First-principles data

Calculations on SiSnO4 (space group Cmmm) with DFT-PBEsol yield an E_form of -2.17 eV/atom.
With DFT-PBEsol, we obtain for WSiC2 (space group P3m1) a DOS within ~0.2 eV of EF of 0.334 states/eV per atom.
Calculations on TlNa2 (space group P6/mmm, hexagonal) with DFT (r2SCAN) yield an atomic volume of 27.0 Å³/atom. Measurements on TlNa2 (C2221) find a volume of 30.14 Å³/atom (diffraction).
Calculations on LiCaAlP2 (space group Pmmm, orthorhombic) (-1.5% biaxial strain parallel to (001)) with DFT (LDA) (remark: doubtful: it relaxed to a cell whose proportions differ from the given one's by over 8%) yield an atomic volume of 22.3 Å³/atom.